At the PET-MAD-S 1.6 (machine-learned potential) level, ordered Ga0.5Al0.5P0.25As0.75 (R3m) shows a heat of formation of -0.54 eV per atom.
According to DFT (PBE), TaZrTi2Si4 (Pmmm) (remark: doubtful: it includes the strain energy of another functional's geometry) has a heat of formation of -0.43 eV per atom.
According to DFT (PBE), GaAlN2 (P3m1) (P3m1 order with 38% unlike pairs) has a heat of formation of -0.93 eV per atom.
At the PET-OMAD-S (machine-learned potential) level, Ga2AlSbAs2 (I-4m2) shows a heat of formation of -0.27 eV per atom.
According to DFT (PBE), SrTiO3 (P4mm) (remark: doubtful: it includes the strain energy of another functional's geometry) has a heat of formation of -3.14 eV per atom. In the lab, SrTiO3 (Pm-3m) shows a formation enthalpy of -3.463 eV/atom (298 K, Kubaschewski's thermochemical tables).
At the DFT (PBEsol) level, Ta2NbN3 (P-6m2) shows a heat of formation of -1.18 eV per atom.
At the rev-vdW-DF2 level, TaMoSe2Te2 (P-6m2) shows a heat of formation of -0.42 eV per atom.
At the DFT (PBEsol) level, ordered Sn0.5Si0.5InO3 (I4/m) (remark: doubtful: it includes the strain energy of another functional's geometry) shows a heat of formation of -1.59 eV per atom.
According to SCAN, PbAl2SnO6 (P4/mmm) has a heat of formation of -2.13 eV per atom.
At the PET-OMat-S (machine-learned potential) level, MgHg3S4 (Pm) shows a heat of formation of -0.44 eV per atom.
At the DFT (PBEsol) level, ordered Ga0.2Al0.8Sb (R3m) shows a heat of formation of -0.12 eV per atom.
At the DFT (PBE) level, TbCr2As2 (Pmmn) shows a heat of formation of -0.35 eV per atom.